Computed values

## O2Si (I41/amd)
rigid-ion Morse (force field) results
remark: doubtful: it relaxed to a cell whose proportions differ from the given one's by over 8%
volume: 9.0 Å³/atom
lab value: O2Si (P3221): volume 12.57 Å³/atom (diffraction)

## ordered Ge0.75Si0.25 (R3m), biaxial ε∥ = +1%, (0001) plane
PBEsol results
volume: 22.4 Å³/atom

## GaO12Sc6Y (R-3)
r²SCAN results
volume: 12.0 Å³/atom

## Au5Pt (Cmmm)
EAM (force field) results
volume: 16.6 Å³/atom